Computed values

PET-OMAD-S (machine-learned potential) run on Sc3YB2N6 (space group Cm, No. 8), -3% biaxial strain parallel to (100) finished: volume = 14 Å^3/atom
MACE-MPA-0 (machine-learned potential) run on Mg2SiGeN4 (space group Pc, No. 7), +1.5% biaxial strain parallel to (010) finished: volume = 12 Å^3/atom
LAK run on TiWN2 (space group P-6m2, No. 187), external pressure of 7.5 GPa finished: volume = 10 Å^3/atom
PET-OMAD-S (machine-learned potential) run on Sn3Ge3Si2 (space group Pmm2, No. 25), uniaxial [010] strain of +1% finished: volume = 26 Å^3/atom
MACE-MPA-0 (machine-learned potential) run on rock-salt InN, uniaxial [001] strain of +0.75% finished: volume = 13 Å^3/atom; vs experiment: unstrained InN (P63mc): volume = 15.39 Å³/atom (diffraction)
MEAM (force field) run on L10 FePt (space group P4/mmm), -0.5% biaxial strain in the (001) plane finished: volume = 13 Å^3/atom; vs experiment: unstrained FePt (P4/mmm): volume = 13.70 Å³/atom (diffraction)
r2SCAN meta-GGA run on B1 ScN finished: volume = 11 Å^3/atom; vs experiment: volume = 11.39 Å³/atom (diffraction)
PBE+D3(BJ) run on PdSTe (space group P3m1, No. 156) finished: volume = 20 Å^3/atom
PET-OMat-S+D3(BJ) (machine-learned potential) run on Al3NPAs (space group P3m1, No. 156), uniaxial [0001] strain of +2.4% finished: volume = 18 Å^3/atom
DFT (PBEsol) run on Pt5Al3 (space group Pbam, No. 55), -1.2% biaxial strain parallel to (001) finished: volume = 14 Å^3/atom
MACE-MPA-0 (machine-learned potential) run on CsBa2AsCl2 (space group P-6m2, No. 187), uniaxial [11-20] strain of +0.75% finished: volume = 39 Å^3/atom
rev-vdW-DF2 run on MgGe2O3 (space group P4mm) finished: volume = 15 Å^3/atom